{"compound": "chalcopyrite CdGeP₂", "space_group": "I4̄2d", "method": "HSE06", "computed Eg^dir [eV]": 1.67, "lab value": "band gap 1.72 eV (chalcopyrite, 298 K, direct)"}
{"compound": "cubic BAs", "space_group": "F4̄3m", "method": "HSE06", "computed bandgap [eV]": 1.82, "lab value": "band gap 1.82 eV (cubic (zinc blende), single crystal, 300 K, UV-visible absorption)"}
{"compound": "InNbI3", "space_group": "P-1", "method": "r²SCAN+rVV10", "compression modulus [GPa]": 19}
{"compound": "2H-TaTe₂", "method": "r²SCAN+rVV10", "compression modulus [GPa]": 35}